| compound | space group | system | theory | remark | result | experiment |
|---|---|---|---|---|---|---|
| Mn-Ni-Au compound Mn2Ni2Au | P4/mbm, no. 127 | - | hybrid DFT (HSE06) | - | magnetization M 1.8 μB per atom | - |
| In5As3S3 | Pmm2 | - | PET-MAD-S 1.6 (machine-learned potential) | - | lowest q = 0 optical phonon frequency ν_opt (minus sign if imaginary) 30.39 1/cm | - |
| Ca5CrSe6 | C2/m | - | hybrid DFT (HSE06) | - | heat of formation -1.9 eV per atom | - |
| Mg3N2 (magnesium nitride) | P63/mmc, no. 194 | - | DFT (PBEsol) | - | C33 213.5 GPa; C44 84.48 GPa; isotropic Poisson ratio (VRH) 0.232; longitudinal acoustic velocity (polycrystalline average) 8.898 km/s; polycrystalline transverse sound velocity 5.256 km/s; Debye temperature Θ_D from the average sound velocity 745.7 K | - |
| yttrium rhodium carbide YRhC | P42/mmc, no. 131 | in the unit cell of YCoC | hybrid DFT (HSE06) | - | calculated bandgap energy 0.0 eV | - |
| Cu-Al compound Cu2Al9 | P21/c, no. 14 | - | hybrid DFT (HSE06) | - | calculated bandgap energy 0.0 eV | - |
| CoAg5 | Cmmm | - | DFT (PBEsol) | not the ground state | lowest q = 0 optical phonon frequency ν_opt (minus sign if imaginary) 102.5 1/cm | - |
| AgAlSe2 (silver aluminum selenide) | P-4m2, no. 115 | biaxially strained by +3% in the (001) plane | hybrid DFT (HSE06) | - | photon energy at which the absorption coefficient reaches 10 μm⁻¹ 3.458 eV; reflectivity at 589 nm 18.20 %; index of refraction at 589 nm 2.480; optical extinction coefficient at a wavelength of 589 nm 0.126; index of refraction at 193 nm 2.333; optical extinction coefficient at a wavelength of 193 nm 1.559 | unstrained AgAlSe2 (chalcopyrite, I-42d): refractive index 2.47 |
| magnesium mercury selenide Mg3HgSe4 | Pmm2, no. 25 | in the unit cell of Cd3HgSe4 | hybrid DFT (HSE06) | - | m_e* 0.18 m_0 | - |
| HfZr2STe5 | Cm, no. 8 | - | HSE06+D3(BJ) | - | density of electronic states g(E) within roughly 0.2 eV on either side of the Fermi level 0.112 states/eV per atom | - |
| KTaO3 | Pm-3m | +1% biaxial strain in the (110) plane | DFT (LDA) | - | m_e* 0.38 m_0 | KTaO3 (Pm-3m): electron mass 0.5 m_e (density-of-states, degenerate n-type, Schottky barrier tunnelling) |
| Ga4Al2P3As3 | Pm, no. 6 | uniaxial [100] strain of +2.4% | PBEsol+D3(BJ) | - | m_e* 0.20 m_0 | - |
| Rb2CrCl2Br2 | I4/mmm, no. 139 | ferromagnetic (001) planes stacked antiferromagnetically | DFT (PBEsol) | - | magnetization M 0.0 μB per atom | - |
| Ga3AlN3P | R3m, no. 160 | -1.5% (0001) biaxial strain, out-of-plane dimension fixed | SevenNet-l3i5+D3(BJ) (machine-learned potential) | - | E_strain 6.052 meV atom⁻¹; average in-plane stress (tensile positive) -5.202 GPa | - |
| Y-Ag-Cu-Cd compound YAgCuCd | F-43m, no. 216 | - | DFT (PBEsol) | - | volume 19 Å³/atom | - |
| Hf2V3Rh | R-3m | -0.5% biaxial strain in the (0001) plane | vdW-DF2 | - | density of electronic states g(E) within roughly 0.2 eV on either side of the Fermi level 0.780 states/eV per atom | - |
| InAl6P7 | R3m | -1% uniaxial strain along [11-20] | hybrid DFT (HSE06) | - | volume 21 Å³/atom | - |
| LaZnGeI | R-3m | +2.4% biaxial strain in the (0001) plane | rev-vdW-DF2 | - | E_strain 8.654 meV atom⁻¹; average in-plane stress (tensile positive) 2.096 GPa | - |
| V-Co-Pd compound VCo3Pd2 | C2/m, no. 12 | in the unit cell of VCo3Ni2 | DFT (PBEsol) | - | density of electronic states g(E) within roughly 0.2 eV on either side of the Fermi level 1.119 states/eV per atom; spin polarization P close to the Fermi level 0.59 %; largest on-site spin moment 0.100 μB | - |
| CTe2 (carbon ditelluride) | Pa-3, no. 205 | pressurized to 2 GPa | r²SCAN+rVV10 | - | mass density 4.862 g cm⁻³; average nearest-neighbour interatomic distance 1.904 Å; shortest Te–X distance (X any atom) 1.904 Å | - |
| B2 RhIn | - | biaxially strained by +3% in the (001) plane | SG4 | - | volume 17 Å³/atom | unstrained RhIn (Pm-3m): volume 16.32 Å³/atom (diffraction) |
| rubidium potassium lithium antimonide Rb3K2LiSb2 | R-3m, no. 166 | - | DFT (r2SCAN) | - | heat of formation -0.6 eV per atom | - |
| V-Mn-Fe compound VMnFe4 | F-43m, no. 216 | - | DFT (r2SCAN) | doubtful | volume 13 Å³/atom | - |
| Pb6SSe2Te3 | C2/m, no. 12 | - | LAK | doubtful | m_e* 0.18 m_0 | - |
| titanium ruthenium molybdenum nitride TiRu2MoN4 | P-3m1, no. 164 | - | DFT (PBEsol) | - | density of electronic states g(E) within roughly 0.2 eV on either side of the Fermi level 0.783 states/eV per atom | - |
| zinc cadmium selenide Zn2CdSe3 | Cmc21, no. 36 | - | HSE06@PBE | - | calculated bandgap energy 2.0 eV | - |
| Eu-Pt-Ag compound EuPt4Ag | F-43m, no. 216 | - | LDA (VWN) | not the ground state | magnetization M 1.1 μB per atom | - |
| MgZn6Se5Te2 | R3m, no. 160 | biaxially strained by -1.6% in the (0001) plane | DFT (PBEsol) | - | volume 24 Å³/atom | - |
| Au2SiSe3 | Cmc21 | on the lattice of Ag2SiSe3 | DFT (r2SCAN) | doubtful | harmonic average of the effective mass of holes over crystal directions 0.871 m_0 | - |
| yttrium copper oxide Y3CuO | P4/mbm, no. 127 | - | LAK | doubtful: it includes the strain energy of another functional's geometry | heat of formation -1.3 eV per atom | - |
| Pd-Cu compound PdCu8 | I4/mmm, no. 139 | - | MVS | doubtful: the k-mesh, or the interpolation on it, may be too coarse | density of electronic states g(E) within roughly 0.2 eV on either side of the Fermi level 0.280 states/eV per atom | - |
| V-Mo compound V5Mo3 | P4/mmm, no. 123 | - | DFT (r2SCAN) | - | density of electronic states g(E) within roughly 0.2 eV on either side of the Fermi level 1.046 states/eV per atom | - |